Computed values

rhombohedral CsK<sub>2</sub>Ag<sub>3</sub>As<sub>2</sub> [R-3m, No. 166] / r2SCAN+rVV10 / V/N: 28.2 Å^3/atom
tetragonal SrPdN [P4<sub>2</sub>/mmc, No. 131] / GGA-PBEsol / V/N: 18.2 Å^3/atom
monoclinic NaAuAs<sub>2</sub>I<sub>8</sub> [C2, No. 5] / r²SCAN / V/N: 40.0 Å^3/atom
monoclinic RbCr<sub>3</sub>As<sub>3</sub> [P2<sub>1</sub>/m, No. 11], treated as non-magnetic / r²SCAN / V/N: 22.4 Å^3/atom
tetragonal Sr<sub>2</sub>Nb<sub>5</sub>O<sub>9</sub> [P4/mmm, No. 123] / r2SCAN+rVV10 / V/N: 12.9 Å^3/atom; vs experimental value: volume = 12.90 Å³/atom (293 K, diffraction)
monoclinic Zr<sub>3</sub>Ni<sub>16</sub>Ru<sub>4</sub>P<sub>6</sub> [Cm, No. 8] / GGA-PBEsol / V/N: 12.2 Å^3/atom
hexagonal Mo<sub>3</sub>Se<sub>2</sub>S<sub>4</sub> [P-62m, No. 189] / r2SCAN+rVV10 / V/N: 20.8 Å^3/atom
monoclinic KGaSnO<sub>4</sub> [C2/m, No. 12] / r²SCAN / V/N: 14.8 Å^3/atom
hexagonal ScZn<sub>2</sub> [P6<sub>3</sub>/mmc, No. 194] / r²SCAN / V/N: 16.5 Å^3/atom
hexagonal KNa [P6<sub>3</sub>/mmc, No. 194] / r²SCAN / V/N: 55.9 Å^3/atom
tetragonal Sr<sub>3</sub>Cu<sub>2</sub>O<sub>4</sub>Br<sub>2</sub> [I4/mmm, No. 139] / rev-vdW-DF2 / V/N: 17.3 Å^3/atom
cubic Li<sub>3</sub>InH [Pm-3m, No. 221] / GGA-PBE / V/N: 14.4 Å^3/atom
rhombohedral YInS<sub>3</sub> [R-3, No. 148] / r2SCAN+rVV10 / V/N: 23.6 Å^3/atom
tetragonal CaMg<sub>2</sub>Cu<sub>2</sub> [I4/mmm, No. 139] / r²SCAN / V/N: 20.5 Å^3/atom
rhombohedral LiCa<sub>2</sub>IO<sub>6</sub> [R-3, No. 148] / r²SCAN / V/N: 11.6 Å^3/atom
cubic sodium borohydride [F-43m, No. 216] / r²SCAN / V/N: 9.2 Å^3/atom
orthorhombic LaMoCrB<sub>6</sub> [Imm2, No. 44] / r²SCAN / V/N: 10.2 Å^3/atom
orthorhombic LaAcO<sub>2</sub>Te [Cmcm, No. 63] / r²SCAN / V/N: 23.6 Å^3/atom
quaternary Heusler MnFeCoGe / r²SCAN / V/N: 11.4 Å^3/atom
hexagonal HfSe [P-6m2, No. 187] / GGA-PBE / V/N: 19.5 Å^3/atom
rhombohedral Hg<sub>3</sub>SnF<sub>6</sub> [R-3, No. 148] / r2SCAN+rVV10 / V/N: 17.1 Å^3/atom
cubic cesium antimonide [Fm-3m, No. 225] / HSE06 / V/N: 49.5 Å^3/atom
TlPd3O4 [Fm-3m] / r²SCAN / V/N: 13.9 Å^3/atom
monoclinic TlAgHfTe<sub>3</sub> [P2<sub>1</sub>/m, No. 11] / r²SCAN / V/N: 30.6 Å^3/atom